LDA gives ordered GaP₀.₆As₀.₄ [#160] (-2.25% biaxial strain in the (0001) plane, other dimensions held) a calculated band gap of 0.8 eV. As measured, unstrained GaP0.6As0.4 (alloy, F-43m) has a band gap of 2.1 eV (300 K).
PBE0@PBE predicts that Os2Si3 [Pbcn] (+1.5% biaxial strain in the (001) plane) has a calculated band gap of 2.5 eV. As measured, unstrained Os2Si3 (orthorhombic, Pbcn) has a band gap of 2.3 eV.
HSE06@PBE gives HfPtS₂Se₂ [#6] (+3% shear strain between [010] and [100]) a calculated band gap of 0.8 eV.
PBEsol gives Mg₂GaAl₃O₈ [#8] (+1.5% uniaxial strain along [010], other dimensions held) a calculated band gap of 3.3 eV.
r²SCAN0 gives HfSnS3Se [P3m1] a calculated band gap of 2.1 eV.
PBEsol predicts that NiCu₈Sb₃ [#119] (+1% uniaxial strain along [001]) has a calculated band gap of 0.0 eV.
GW (G₀W₀@LDA) predicts that cubic ZnS has a calculated band gap of 3.2 eV. As measured, it has a band gap of 3.7 eV (sphalerite, 0 K).
HSE03 gives MgCd₂Se₃ [#4] (-0.5% uniaxial strain along [010]) a calculated band gap of 2.0 eV.
PBE predicts that MnGa₂GeO₆ [#187] has a calculated band gap of 0.0 eV.
HSE06@PBE predicts that InGaAlSb₃ [#44] (+4.5% shear strain between [010] and [100]) has a calculated band gap of 0.8 eV.
LDA predicts that BaSnCO [#156] has a calculated band gap of 0.0 eV.
MS2 gives Ba2NiWO6 [Fm-3m] a calculated band gap of 2.4 eV. As measured, it has a band gap of 3.2 eV (powder, UV-visible diffuse reflectance).
HSE06 gives CdMnTe2 [Cm] (+3% uniaxial strain along [100], other dimensions held) a calculated band gap of 2.1 eV. When unstrained CdMnTe2 (alloy, F-43m) is measured, the band gap is 2.1 eV (293 K, optical absorption edge).
HSE06@PBE gives BaSrNCl [#160] a calculated band gap of 2.6 eV.
LDA gives Cd4STe3 [Pmm2] (on the lattice of Hg4STe3) a calculated band gap of 0.3 eV.
HSE06@PBE predicts that Zn4S3Se [P3m1] (+2.4% shear strain between [0001] and [1-100]) has a calculated band gap of 2.5 eV.
GW (G₀W₀@PBE) gives BiTeCl [#186] (+1.5% biaxial strain in the (0001) plane) a calculated band gap of 1.6 eV. Experiment gives BiTeCl (P63mc) a band gap of 0.77 eV (an absorption edge that doping may raise slightly, at 5 K, by infrared transmission, on thin flakes).
HSE03 gives ScInGaN₃ [#156] a calculated band gap of 1.7 eV.
HSE06@PBE gives forsterite (Mg2SiO4) [Pnma] a calculated band gap of 6.7 eV. Measurements on it find a band gap of 8.7 eV (forsterite, 300 K, normal-incidence specular reflectance).
HSE06@PBE predicts that Al₃PAs₂ [#119] (+0.75% uniaxial strain along [100]) has a calculated band gap of 2.1 eV.
PBE0@PBE predicts that Al4P2AsSb [Pmm2] (+3% uniaxial strain along [001], other dimensions held) has a calculated band gap of 1.7 eV.
r²SCAN+rVV10 predicts that FeTi₂S₂Se₂ [#12] (at 5 GPa) has a calculated band gap of 0.0 eV.
PBE+D3 gives Bi2Sr2CaCu2O8 [I4/mmm] a calculated band gap of 0.0 eV.
HSE06@PBE gives ordered Ge₀.₂Si₀.₈C [#156] a calculated band gap of 2.5 eV.